Simulation summary

The Zr_Ca defect in calcium wolframate (C2/c) (1 in 4) was studied in PBEsol (remark: doubtful: it relaxed to a cell whose proportions differ from the given one's by over 8%), where its substitution energy equals 1.98 eV. Within r2SCAN, the Si_Hf defect in cotunnite hafnium(IV) oxide (1 in 16) (remark: doubtful) is found to have a substitution energy of 4.00 eV. Within r2SCAN, discandium trisulfide (Fddd) is found to have a calculated band gap of 1.38 eV. Experimentally, it has a band gap of 2.53 eV (powder, diffuse reflection spectroscopy). Within HSE03+SOC, the (101) In2Ir surface (I4/mcm) (8.5 Å film) is found to have a work function of 4.48 eV. Within r2SCAN, the (101) surface of Ru4FeIr4 (I4/mmm) (10.2 Å film) is found to have a net moment of 0.37 μB per atom. the (110) Cu3NiPt surface (Imm2) (4.2 Å film) was studied in AM05, where its density of states within about 0.2 eV of the Fermi level equals 1.054 states/eV per atom. Within HSE06, the (100) GaIn4Te5 surface (Immm) (8.6 Å film) (remark: doubtful: it includes the strain energy of another functional's geometry) is found to have a surface energy of 0.28 J/m². Within r2SCAN, Cl substituting for N in AgBC4N4 (P-43m) (1 in 16) (remark: doubtful) is found to have a calculated widest gap near the Fermi level of 1.936 eV. Within PBEsol, the (100) surface of In6P5As (C2) (6.3 Å film) is found to have an ionization potential of 5.13 eV. the (111) vacancy-ordered double perovskite rubidium hexachlorohafnate surface (Fm-3m) (17.5 Å film) was studied in r2SCAN+rVV10, where its electron affinity equals 2.61 eV. The Al_In defect in rock-salt indium(II) telluride (1 in 16) was studied in MS-PBEl (remark: doubtful: it includes the strain energy of another functional's geometry), where its substitution energy equals 0.14 eV. Within PBEsol, Ba substituting for La (next to 4 Fe and 10 Sn) in La3Fe2Sn7 (P2/m) (1 in 6) is found to have a lattice constant a of 4.656 Å, a lattice constant b of 4.657 Å, a lattice constant c of 13.83 Å, a mean distance from the doped site to its 14 nearest neighbours of 3.545 Å and a change in volume per atom of 1.767 %. A neutral B vacancy (6-fold site) in Ir2B3 (P63/mmc) (70-atom cell, Ir-rich) was studied in PBEsol, where its defect formation energy equals -0.34 eV. Within HSE06, the V_Ti^{0} defect in Nb3Ta2TiC3 (R3) (36-atom cell, from the pure elements) (remark: doubtful: it includes the strain energy of another functional's geometry) is found to have a defect formation energy of 5.93 eV. ZnBa2NAs (P21/m) was studied in PBEsol, where its mean distance from N to its nearest neighbour equals 1.919 Å. PtPd5Cr2 (I4/mmm) was studied in LDA (remark: not the ground state), where its volume equals 13.7 Å³ per atom.